[GGA-PBEsol] MgZrNi2 in No. 225, sheared by +2.25% between the [001] and [110] axes: calculated Eg = 0.0 eV
[vdW-DF-cx] In2S2Se in No. 166 (remark: without LO-TO splitting): highest-frequency Γ mode without LO–TO splitting = 280 cm-1
[HSE] In5N4As in No. 44: ΔEf = 0.1 eV per atom
[DFT-LDA] TaRhIrAl in Pmmm: atomic volume = 15 Å³ per atom
[rev-vdW-DF2] PdSnTe4 in C2/m: min. optical phonon freq. at Γ (imag. as negative) = 50.47 cm-1
[SG4] K2NaLuF6 in No. 87: ΔEf = -3.2 eV per atom
[r²SCAN] ordered Al0.5Ga0.5Sb0.25As0.75 in No. 25, biaxially strained by +1.5% in the (001) plane, cell otherwise fixed (remark: without LO-TO splitting): highest-frequency Γ mode without LO–TO splitting = 364 cm-1
[PET-OMAD-S (machine-learned potential)] KHS in P21/m, +2.4% biaxial strain in the (001) plane: strain-induced change in total energy = 2.770 meV atom⁻¹, mean biaxial stress (tension positive) = 0.782 GPa
[GGA-PBEsol] zinc-blende InSb in F-43m: atomic volume = 35 Å³ per atom [experiment: volume = 33.85 Å³/atom (diffraction)]
[r2SCAN+rVV10] Ba2Cu3AgO4 in No. 12, uniaxial strain ε = +2% along [010]: atomic volume = 17 Å³ per atom
[HISS] AuIn in No. 141: DOS near EF (about ±0.2 eV) = 0.302 states/eV per atom
[HSE] LaRuZn in P-6m2: DOS near EF (about ±0.2 eV) = 0.377 states/eV per atom